{"formula": "Sn3ZrV2C5", "sg": "P63/mmc", "xc": "PBE", "formation energy per atom [eV/atom]": 0.45}
{"formula": "BaPb3", "sg": "R-3m", "case": "+2% uniaxial strain along [0001], other dimensions held", "xc": "PBE+D3(BJ)", "average DOS within approximately ±0.4 eV of the Fermi level [states/eV per atom]": 0.491, "strain-induced change in total energy [meV per atom]": 2.820, "uniaxial stress (tension positive) [GPa]": 1.217}
{"formula": "PbSi3C4", "sg": "P3m1, No. 156", "case": "[11-20] axis strained uniaxially by +1.5%", "xc": "MACE-MPA-0 (machine-learned potential)", "remark": "without LO-TO splitting", "ω_max(Γ) [cm^-1]": 782}
{"formula": "Rb2CdSeSO6", "sg": "R-3m", "case": "R-3m order with 100% unlike pairs", "xc": "PBEsol", "E − E(R3m ordering) [meV per atom]": 1.946}
{"formula": "SrTaNO2", "sg": "Pmm2", "xc": "PBEsol", "volumetric mass density [g/cm3]": 8.003, "avg. NN distance rNN [Å]": 2.123, "lattice constant a [Å]": 3.998, "lattice parameter b [Å]": 4.051, "unit cell dimension c [Å]": 4.031, "smallest separation between any tantalum atom and another atom [Å]": 1.936}
{"formula": "TaLuO4", "sg": "P-4m2, No. 115", "case": "under 5 GPa pressure", "xc": "PBE", "remark": "without LO-TO splitting", "ω_max(Γ) [cm^-1]": 662}
{"formula": "VNbS4", "sg": "P-6m2", "xc": "PBE+D3(BJ)", "cell volume per atom [Å³/atom]": 17.6}
{"formula": "RuTiBa2O6", "sg": "P4/mmm, No. 123", "xc": "WC", "average DOS within approximately ±0.2 eV of the Fermi level [states/eV per atom]": 0.400, "highest spin moment of any atom [μB]": 0.005}
{"formula": "Li3In", "sg": "Fm-3m", "case": "on the lattice of Li3Cd", "xc": "PBEsol", "avg. NN distance rNN [Å]": 2.842, "avg. NN distance at the In site (8 neighbors) [Å]": 2.842}
{"formula": "Cr2O3", "sg": "R-3c, No. 167", "case": "[11-20] axis strained uniaxially by +1.5%", "xc": "PBEsol", "remark": "doubtful", "harmonic average of the effective mass of holes over crystal directions [mₑ]": 2.517}
{"formula": "Zn5S3Se2", "sg": "R3m", "xc": "PBE", "effective mass of electrons [mₑ]": 0.15}
{"formula": "Mo3WN4", "sg": "P3m1, No. 156", "case": "P3m1 atomic arrangement with 12% mixed pairs", "xc": "LDA", "average DOS within approximately ±0.4 eV of the Fermi level [states/eV per atom]": 0.386, "E − E(P-6m2 ordering) [meV per atom]": -19.61}
{"formula": "Na4RuIrO6", "sg": "C2", "xc": "SevenNet-l3i5 (machine-learned potential)", "lowest zone-centre optic mode frequency (negative when imaginary) [cm^-1]": 110.3}
{"formula": "gamma-P3N5", "case": "under 4 GPa pressure", "xc": "PBEsol", "lowest zone-centre optic mode frequency (negative when imaginary) [cm^-1]": 262.9, "one-third of the trace of the high-frequency dielectric tensor": 5.430, "mean long-wavelength refractive index": 2.330}
{"formula": "V2NbTaO10", "sg": "Pm, No. 6", "case": "[010] axis strained uniaxially by -1%", "xc": "PBE", "harmonic average of the effective mass of holes over crystal directions [mₑ]": 2.800, "strain-induced change in total energy [meV per atom]": 0.901, "uniaxial stress (tension positive) [GPa]": -1.977}
{"formula": "ZrHfN2", "sg": "C2/m, No. 12", "case": "biaxially strained by +0.8% in the (010) plane", "xc": "PBEsol", "lattice constant a [Å]": 10.69, "lattice parameter b [Å]": 3.176, "unit cell dimension c [Å]": 5.598, "volumetric mass density [g/cm3]": 10.57, "avg. NN distance rNN [Å]": 2.249, "minimum first-shell distance around Zr [Å]": 2.272}
{"formula": "α-GaN", "xc": "PBE0", "calculated minimum direct band gap [eV]": 3.936, "measured": "band gap 3.4 eV (wurtzite, optical)"}
{"formula": "ferroelectric LiTaO3", "sg": "R3c", "case": "+0.75% uniaxial strain along [11-20]", "xc": "r2SCAN", "remark": "doubtful", "harmonic average of the effective mass of holes over crystal directions [mₑ]": 2.160}
{"formula": "TaP", "sg": "P-6m2, No. 187", "xc": "PBE", "remark": "without LO-TO splitting", "ω_max(Γ) [cm^-1]": 359, "measured": "TaP (I41md): highest zone-centre phonon 411 cm⁻¹ (single crystal, Raman at room temperature)"}
{"formula": "AsAlNSb", "sg": "P3m1, No. 156", "xc": "PBEsol", "remark": "doubtful: the cell is unstable against strain in DFT", "C11 [GPa]": -351.1, "C12 [GPa]": 500.7, "C13 [GPa]": 49.05, "C33 [GPa]": 116.8, "C44 [GPa]": 10.12}
{"formula": "HfMgSb2", "sg": "R-3m, No. 166", "case": "using the MgHfBi2 cell parameters", "xc": "PBE", "average DOS within approximately ±0.2 eV of the Fermi level [states/eV per atom]": 0.317, "mean Fermi velocity ⟨vF⟩ [10⁵ m/s]": 5.383}
{"formula": "Nb2Ta2AsP3", "sg": "C2, No. 5", "case": "[100] axis strained uniaxially by +1%", "xc": "PBE", "remark": "doubtful", "average DOS within approximately ±0.2 eV of the Fermi level [states/eV per atom]": 0.104}
{"formula": "Zr2HfSe6", "sg": "P-3m1, No. 164", "xc": "PBEsol", "cell volume per atom [Å³/atom]": 22.6}
{"formula": "zinc-blende InP", "sg": "F-43m", "case": "+0.5% biaxial strain in the (001) plane", "xc": "PBE", "strain-induced change in total energy [meV per atom]": 0.341, "mean in-plane stress (negative in compression) [GPa]": 0.413}
{"formula": "Zr2SnGeO8", "sg": "Pmm2, No. 25", "xc": "HSE06@PBE", "calculated E_gap [eV]": 2.28}
{"formula": "Ga2La", "sg": "P6/mmm, No. 191", "case": "using the LaCu2 cell parameters", "xc": "PBEsol", "ab-plane ρ × λ [10⁻¹⁶ Ω m²]": 18.44, "(ρλ)_c [10⁻¹⁶ Ω m²]": 10.45}
{"formula": "Tl3SbCl6", "sg": "Fm-3m, No. 225", "xc": "PBE", "cell volume per atom [Å³/atom]": 36.2}
{"formula": "ZrRbCsF6", "sg": "P-3m1, No. 164", "case": "P-3m1 atomic arrangement with 0% mixed pairs", "xc": "PBE", "cell volume per atom [Å³/atom]": 19.8}
{"formula": "CaTi4P6O24", "sg": "R-3", "case": "+2.25% uniaxial strain along [0001]", "xc": "PBEsol", "strain-induced change in total energy [meV per atom]": 1.802, "uniaxial stress (tension positive) [GPa]": 2.051}
{"formula": "TeI2", "sg": "P42/mnm, No. 136", "xc": "LDA", "remark": "doubtful", "effective mass of electrons [mₑ]": 0.58}
{"formula": "MoW3S3Se5", "sg": "P3m1, No. 156", "case": "biaxially strained by -3.6% in the (0001) plane", "xc": "PBE+D3(BJ)", "(0001) out-of-plane strain [%]": 1.358}
{"formula": "BiSb3Te6", "sg": "R3m", "xc": "PBE+D3(BJ)", "cell volume per atom [Å³/atom]": 32.0}